DFT results

With DFT-r2SCAN, we obtain for Cr₃B₄ in Immm a spin moment at the Cr site of 1.49 μ_B.
Calculations on chromium diantimonide in Pnnm with DFT (LDA) yield a spin moment at the Cr site of 2.19 μ_B. Experiment gives it an ordered moment of 1.9 μB (orthorhombic marcasite, for Cr, neutron diffraction).
With PBE0, we obtain for TlCr5Se8 in C2/m a spin moment at the Cr site of 3.02 μ_B.
Calculations on magnesiochromite (magnesium chromite) with SCAN yield a spin moment at the Cr site of 2.39 μ_B. When it is measured, the ordered moment is 2.63 μB (for Cr, 4.2 K).